1. CHf3N2 (P-3m1, trigonal): PET-MAD-S 1.6 (machine-learned potential) elastic tensor component C44 177.8 GPa, Poisson's ratio (Voigt–Reuss–Hill average) 0.220, speed of sound (longitudinal, polycrystalline) 5.602 km/s, transverse acoustic velocity v_T in polycrystalline form 3.355 km/s, elastic-constant Debye temperature T_D 483.3 K
2. TiRhNiAl (P4mm): DFT (PBE) average volume per atom 13.7 Å³/atom
3. TaSbS2 (P-6m2): DFT (PBEsol) enthalpy of formation -0.84 eV per atom
4. wurtzite AgI: DFT (PBE) average volume per atom 36.7 Å³/atom [experimental value: volume = 34.03 Å³/atom (diffraction)]